Relaxed structures from a DFT study of Be on Cd's site in CdTe (F-43m)

They can include metastable forms and reference structures, such as a clean host or a free molecule. Learned potentials proposed many of the starting structures, and made any amorphous part.

A periodic cell (BeCd26Te27), relaxed in r2SCAN+rVV10:
54
Lattice="9.7754 0 -9.7754 0 9.7754 -9.7754 9.7754 9.7754 0" pbc="T T T"
Te 11.201 11.221 -18.127
Te 18.073 18.053 -18.079
Te 14.651 14.631 -17.957
Cd 12.96 9.826 -16.365
Cd 16.277 13.047 -16.275
Cd 13.041 16.255 -16.287
Cd 16.336 19.523 -16.337
Te 11.395 8.153 -14.684
Te 8.142 11.386 -14.675
Te 14.66 11.363 -14.667
Te 11.372 14.632 -14.675
Te 17.952 14.634 -14.654
Te 14.66 17.904 -14.666
Cd 9.789 3.209 -12.962
Cd 13.045 6.559 -13.043
Cd 9.772 9.776 -13.032
Cd 16.36 9.825 -12.967
Cd 13.054 13.048 -13.05
Cd 9.787 16.32 -12.988
Cd 16.283 16.258 -13.04
Cd 12.989 19.521 -12.99
Te 11.406 4.907 -11.406
Te 8.13 8.132 -11.421
Te 14.683 8.154 -11.397
Te 4.876 11.385 -11.409
Te 11.415 11.392 -11.419
Te 8.15 14.633 -11.402
Te 14.671 14.634 -11.371
Te 18.117 11.231 -11.207
Te 11.25 18.053 -11.248
Cd 6.589 3.208 -9.759
Cd 12.961 3.203 -9.787
Cd 9.777 6.55 -9.777
Cd 6.519 9.776 -9.779
Cd 13.031 9.776 -9.773
Cd 9.775 12.998 -9.776
Cd 6.562 16.319 -9.768
Cd 12.988 16.32 -9.779
Be 9.768 19.474 -9.782
Te 4.866 8.154 -8.155
Te 11.396 14.633 -8.152
Te 8.146 4.908 -8.145
Te 11.418 8.132 -8.133
Te 8.133 11.391 -8.136
Te 14.67 11.386 -8.144
Cd 9.766 3.205 -6.59
Cd 9.767 16.321 -6.562
Cd 3.266 3.256 -6.508
Cd 6.509 6.56 -6.508
Cd 9.778 9.776 -6.519
Te 4.886 4.894 -4.89
Te 8.155 8.153 -4.868
Te 11.406 11.386 -4.88
Cd 6.508 3.255 -3.267

A periodic cell (BeCd26Te27, charge +2), relaxed in r2SCAN+rVV10:
54
Lattice="9.7754 0 -9.7754 0 9.7754 -9.7754 9.7754 9.7754 0" pbc="T T T"
Te 10.767 11.452 -18.57
Te 18.046 17.935 -18.051
Te 14.619 14.619 -17.94
Cd 13.046 16.295 -16.284
Cd 16.343 19.485 -16.343
Te 11.32 8.143 -14.687
Te 8.124 11.372 -14.702
Te 14.675 11.497 -14.652
Te 11.393 14.618 -14.711
Te 14.661 17.913 -14.665
Te 17.933 14.625 -14.621
Cd 13.068 6.611 -13.061
Cd 9.746 9.824 -13.017
Cd 12.978 13.08 -12.973
Cd 9.783 16.215 -12.984
Cd 16.28 16.296 -13.042
Cd 12.981 19.485 -12.987
Te 11.42 5.047 -11.419
Te 8.111 8.168 -11.437
Te 4.851 11.371 -11.435
Te 11.402 11.385 -11.407
Te 8.124 14.569 -11.43
Te 14.7 14.627 -11.388
Te 14.688 8.143 -11.314
Te 11.269 17.935 -11.286
Te 18.545 11.466 -10.772
Cd 9.776 6.666 -9.773
Cd 6.532 9.828 -9.805
Cd 9.773 13.009 -9.778
Cd 6.578 16.218 -9.767
Cd 12.966 16.227 -9.784
Be 9.768 19.131 -9.783
Cd 13.018 9.832 -9.746
Cd 6.517 3.337 -9.615
Te 4.856 8.146 -8.236
Te 8.134 5.046 -8.128
Te 11.438 8.171 -8.114
Te 8.144 11.385 -8.149
Te 14.696 11.376 -8.12
Te 11.418 14.571 -8.13
Cd 6.576 13.08 -6.575
Cd 9.768 16.223 -6.574
Cd 3.299 3.236 -6.473
Cd 9.628 3.322 -6.528
Cd 6.481 6.611 -6.492
Cd 9.804 9.829 -6.534
Cd 3.553 9.477 -6.22
Te 4.886 4.925 -4.889
Te 8.23 8.141 -4.871
Te 11.424 11.377 -4.854
Cd 6.244 9.473 -3.533
Cd 6.475 3.23 -3.306
Cd 0.152 3.332 -3.251
Cd 3.256 3.327 -0.159

A periodic cell (BeCd63Te64), relaxed in r2SCAN+rVV10:
128
Lattice="-13.0339 0 13.0339 0 13.0339 13.0339 -13.0339 13.0339 0" pbc="T T T"
Cd -6.512 3.257 3.263
Cd -9.774 6.516 3.262
Cd -3.264 6.528 3.265
Te -4.89 4.894 4.891
Te -8.147 8.153 4.887
Te -11.412 11.413 4.876
Te -14.666 14.66 4.879
Cd -9.773 3.257 6.523
Cd -3.262 3.256 6.512
Cd -6.517 6.53 6.518
Cd -9.778 9.791 6.51
Cd -13.037 13.036 6.515
Te -8.144 4.894 8.145
Te -11.406 8.152 8.14
Te -4.886 8.153 8.148
Te -14.669 11.402 8.139
Te -8.142 11.415 8.142
Te -17.928 14.655 8.141
Te -11.404 14.666 8.141
Te -14.662 17.92 8.14
Cd -6.522 3.256 9.772
Cd -9.77 6.529 9.77
Cd -3.261 6.515 9.773
Cd -13.034 9.781 9.773
Cd -6.509 9.791 9.779
Cd -16.296 13.032 9.774
Cd -9.773 13.042 9.774
Cd -13.036 16.29 9.773
Cd -13.024 22.864 9.842
Cd -13.033 3.195 9.852
Te -11.405 4.902 11.406
Te -14.668 8.154 11.402
Te -8.139 8.151 11.407
Te -17.929 11.402 11.401
Te -11.401 11.408 11.403
Te -4.875 11.414 11.412
Te -21.189 14.66 11.403
Te -14.665 14.659 11.405
Te -8.141 14.666 11.405
Te -17.928 17.92 11.406
Te -11.401 17.915 11.401
Te -14.659 21.171 11.409
Cd -16.216 3.194 13.037
Cd -9.851 3.194 13.033
Cd -13.034 6.535 13.034
Cd -16.296 9.781 13.036
Cd -9.771 9.781 13.034
Cd -19.554 13.036 13.033
Cd -13.033 13.033 13.035
Cd -6.514 13.036 13.038
Cd -16.295 16.29 13.032
Cd -9.773 16.29 13.037
Cd -19.555 19.548 13.046
Cd -13.034 19.537 13.034
Cd -16.227 22.864 13.043
Cd -9.841 22.864 13.028
Be -13.036 26.046 13.033
Te -24.628 14.485 14.474
Te -14.485 24.605 14.486
Te -21.218 17.888 14.639
Te -17.891 21.204 14.645
Te -14.661 4.902 14.664
Te -17.929 8.152 14.663
Te -11.4 8.153 14.668
Te -21.193 11.414 14.658
Te -14.665 11.408 14.668
Te -8.139 11.402 14.669
Te -17.928 14.667 14.665
Te -11.403 14.659 14.666
Te -4.879 14.66 14.667
Te -14.667 17.915 14.668
Te -8.14 17.921 14.663
Te -11.41 21.172 14.661
Cd -13.034 3.194 16.217
Cd -22.886 13.061 16.218
Cd -13.043 22.864 16.229
Cd -16.226 26.047 16.227
Cd -19.559 9.791 16.291
Cd -13.034 9.78 16.297
Cd -16.295 13.042 16.295
Cd -9.773 13.032 16.296
Cd -19.567 16.297 16.289
Cd -13.032 16.291 16.296
Cd -22.813 19.536 16.288
Cd -16.293 19.556 16.294
Cd -19.54 22.802 16.294
Te -14.661 8.151 17.929
Te -17.926 11.416 17.927
Te -11.4 11.403 17.93
Te -21.216 14.649 17.888
Te -14.664 14.666 17.928
Te -8.141 14.656 17.929
Te -24.462 17.888 17.884
Te -17.921 17.915 17.921
Te -11.406 17.922 17.929
Te -21.183 21.174 17.919
Te -14.645 21.203 17.892
Te -17.89 24.449 17.891
Cd -22.813 16.297 19.537
Cd -26.056 19.548 19.547
Cd -16.293 22.802 19.541
Cd -16.289 9.792 19.56
Cd -13.031 13.037 19.555
Cd -19.551 13.061 19.551
Cd -16.288 16.298 19.566
Cd -19.551 19.548 19.552
Cd -13.046 19.549 19.556
Cd -22.809 22.802 19.562
Cd -19.551 26.045 19.552
Te -14.655 11.413 21.194
Te -17.887 14.651 21.215
Te -11.402 14.661 21.19
Te -21.182 17.915 21.182
Te -14.639 17.888 21.218
Te -24.457 21.204 21.211
Te -17.918 21.174 21.185
Te -21.212 24.448 21.213
Cd -19.535 16.298 22.815
Cd -16.288 19.535 22.815
Cd -22.809 19.557 22.81
Cd -19.561 22.802 22.81
Cd -16.219 13.062 22.884
Cd -22.875 26.047 22.876
Te -17.883 17.887 24.466
Te -21.21 21.204 24.459
Te -14.475 14.487 24.627
Te -24.615 24.605 24.619
Cd -19.547 19.549 26.058

A periodic cell (BeCd26Te27), relaxed in HSE06:
54
Lattice="9.7754 0 -9.7754 0 9.7754 -9.7754 9.7754 9.7754 0" pbc="T T T"
Te 11.206 11.215 -18.121
Te 18.085 18.061 -18.09
Te 14.654 14.634 -17.955
Cd 12.965 9.818 -16.36
Cd 16.28 13.044 -16.28
Cd 13.041 16.263 -16.287
Cd 16.34 19.524 -16.34
Te 11.399 8.146 -14.683
Te 8.14 11.389 -14.675
Te 14.66 11.366 -14.666
Te 11.373 14.634 -14.673
Te 17.95 14.636 -14.657
Te 14.661 17.911 -14.665
Cd 9.78 3.204 -12.966
Cd 13.044 6.548 -13.042
Cd 9.773 9.776 -13.037
Cd 16.357 9.818 -12.97
Cd 13.049 13.044 -13.046
Cd 9.789 16.326 -12.987
Cd 16.285 16.265 -13.04
Cd 12.986 19.523 -12.986
Te 11.407 4.896 -11.409
Te 8.134 8.135 -11.417
Te 14.681 8.147 -11.402
Te 4.877 11.388 -11.412
Te 11.411 11.389 -11.414
Te 8.148 14.641 -11.405
Te 14.669 14.636 -11.374
Te 18.111 11.22 -11.214
Te 11.238 18.061 -11.238
Cd 6.586 3.204 -9.768
Cd 12.965 3.2 -9.779
Cd 9.776 6.54 -9.776
Cd 6.515 9.775 -9.778
Cd 13.036 9.775 -9.774
Cd 9.775 13.009 -9.777
Cd 6.564 16.325 -9.765
Cd 12.987 16.326 -9.783
Be 9.769 19.493 -9.781
Te 4.869 8.147 -8.151
Te 8.144 4.897 -8.143
Te 11.414 8.135 -8.137
Te 8.138 11.389 -8.14
Te 14.67 11.389 -8.143
Te 11.399 14.641 -8.15
Cd 9.773 3.202 -6.586
Cd 9.764 16.327 -6.564
Cd 3.266 3.26 -6.508
Cd 6.51 6.548 -6.507
Cd 9.777 9.775 -6.515
Te 4.887 4.89 -4.889
Te 8.151 8.146 -4.869
Te 11.407 11.389 -4.879
Cd 6.509 3.259 -3.267

A periodic cell (BeCd26Te27, charge +2), relaxed in HSE06:
54
Lattice="9.7754 0 -9.7754 0 9.7754 -9.7754 9.7754 9.7754 0" pbc="T T T"
Te 10.75 11.458 -18.585
Te 18.054 17.937 -18.06
Te 14.623 14.619 -17.94
Cd 13.043 16.293 -16.287
Cd 16.344 19.487 -16.345
Te 11.328 8.141 -14.68
Te 8.123 11.373 -14.699
Te 14.674 11.489 -14.652
Te 11.39 14.619 -14.707
Te 14.661 17.909 -14.665
Te 17.936 14.627 -14.625
Cd 13.063 6.6 -13.057
Cd 9.748 9.824 -13.02
Cd 12.977 13.074 -12.974
Cd 9.776 16.219 -12.986
Cd 16.283 16.295 -13.04
Cd 12.978 19.487 -12.985
Te 11.413 5.04 -11.412
Te 8.114 8.173 -11.436
Te 4.853 11.373 -11.435
Te 11.4 11.386 -11.404
Te 8.126 14.574 -11.427
Te 14.697 14.628 -11.386
Te 14.68 8.142 -11.322
Te 11.262 17.937 -11.277
Te 18.563 11.474 -10.756
Cd 9.776 6.666 -9.774
Cd 6.53 9.827 -9.804
Cd 9.773 13.011 -9.778
Cd 6.573 16.221 -9.773
Cd 12.971 16.229 -9.777
Be 9.768 19.13 -9.783
Cd 13.02 9.83 -9.747
Cd 6.513 3.338 -9.611
Te 4.864 8.145 -8.227
Te 8.146 11.386 -8.152
Te 8.14 5.04 -8.135
Te 11.436 8.176 -8.115
Te 14.693 11.377 -8.121
Te 11.417 14.576 -8.131
Cd 6.577 13.074 -6.574
Cd 9.775 16.228 -6.572
Cd 3.298 3.239 -6.474
Cd 9.622 3.324 -6.523
Cd 6.486 6.6 -6.496
Cd 9.802 9.828 -6.532
Cd 3.557 9.47 -6.216
Te 4.886 4.928 -4.889
Te 8.224 8.138 -4.878
Te 11.425 11.378 -4.857
Cd 6.239 9.466 -3.538
Cd 6.475 3.233 -3.305
Cd 0.157 3.334 -3.257
Cd 3.259 3.329 -0.163

A periodic cell (BeCd26Te27, charge +2), relaxed in DD-RSH-CAM:
54
Lattice="9.7754 0 -9.7754 0 9.7754 -9.7754 9.7754 9.7754 0" pbc="T T T"
Te 10.748 11.447 -18.586
Te 18.057 17.94 -18.063
Te 14.62 14.618 -17.94
Cd 13.043 16.292 -16.286
Cd 16.345 19.484 -16.346
Te 11.325 8.146 -14.684
Te 8.123 11.373 -14.701
Te 14.675 11.493 -14.652
Te 11.39 14.617 -14.709
Te 14.661 17.91 -14.665
Te 17.937 14.626 -14.623
Cd 13.062 6.604 -13.056
Cd 9.747 9.824 -13.02
Cd 12.978 13.074 -12.974
Cd 9.778 16.218 -12.987
Cd 16.283 16.294 -13.04
Cd 12.977 19.483 -12.984
Te 11.412 5.04 -11.412
Te 8.113 8.173 -11.437
Te 4.851 11.373 -11.435
Te 11.4 11.386 -11.404
Te 8.125 14.574 -11.428
Te 14.699 14.627 -11.386
Te 14.684 8.146 -11.319
Te 11.259 17.94 -11.274
Te 18.564 11.462 -10.755
Cd 9.776 6.666 -9.774
Cd 6.529 9.826 -9.805
Cd 9.773 13.011 -9.778
Cd 6.573 16.219 -9.772
Cd 12.971 16.228 -9.779
Be 9.767 19.121 -9.783
Cd 13.021 9.83 -9.746
Cd 6.518 3.332 -9.616
Te 4.859 8.149 -8.23
Te 8.146 11.386 -8.151
Te 8.141 5.04 -8.136
Te 11.437 8.176 -8.114
Te 14.695 11.378 -8.12
Te 11.418 14.575 -8.13
Cd 6.576 13.074 -6.573
Cd 9.774 16.226 -6.571
Cd 3.3 3.237 -6.472
Cd 9.627 3.318 -6.528
Cd 6.486 6.604 -6.497
Cd 9.803 9.828 -6.531
Cd 3.542 9.49 -6.231
Te 4.886 4.933 -4.889
Te 8.227 8.142 -4.874
Te 11.425 11.378 -4.855
Cd 6.256 9.486 -3.521
Cd 6.473 3.232 -3.307
Cd 0.152 3.328 -3.252
Cd 3.254 3.323 -0.158

A periodic cell (BeCd26Te27), relaxed in DD-RSH-CAM:
54
Lattice="9.7754 0 -9.7754 0 9.7754 -9.7754 9.7754 9.7754 0" pbc="T T T"
Te 11.201 11.211 -18.126
Te 18.09 18.065 -18.095
Te 14.654 14.634 -17.957
Cd 12.963 9.82 -16.363
Cd 16.279 13.044 -16.279
Cd 13.041 16.262 -16.287
Cd 16.341 19.521 -16.342
Te 11.399 8.147 -14.685
Te 8.14 11.39 -14.676
Te 14.66 11.364 -14.666
Te 11.371 14.634 -14.673
Te 17.952 14.636 -14.656
Te 14.661 17.913 -14.665
Cd 9.778 3.202 -12.963
Cd 13.044 6.548 -13.042
Cd 9.773 9.775 -13.038
Cd 16.359 9.821 -12.968
Cd 13.049 13.044 -13.047
Cd 9.792 16.327 -12.985
Cd 16.284 16.264 -13.04
Cd 12.984 19.52 -12.985
Te 11.408 4.896 -11.409
Te 8.134 8.135 -11.418
Te 14.683 8.147 -11.402
Te 4.876 11.389 -11.412
Te 11.412 11.39 -11.415
Te 8.148 14.643 -11.405
Te 14.67 14.636 -11.371
Te 18.116 11.216 -11.209
Te 11.234 18.065 -11.234
Cd 6.588 3.201 -9.77
Cd 12.962 3.198 -9.777
Cd 9.776 6.539 -9.776
Cd 6.514 9.775 -9.778
Cd 13.037 9.775 -9.774
Cd 9.775 13.01 -9.777
Cd 6.566 16.326 -9.762
Cd 12.985 16.327 -9.785
Be 9.769 19.493 -9.781
Te 4.867 8.147 -8.15
Te 8.143 4.897 -8.143
Te 11.415 8.135 -8.136
Te 8.137 11.39 -8.139
Te 14.671 11.39 -8.142
Te 11.399 14.642 -8.149
Cd 9.775 3.199 -6.588
Cd 9.762 16.328 -6.565
Cd 3.266 3.259 -6.508
Cd 6.51 6.549 -6.507
Cd 9.777 9.775 -6.514
Te 4.887 4.891 -4.889
Te 8.15 8.147 -4.867
Te 11.408 11.39 -4.878
Cd 6.509 3.259 -3.267
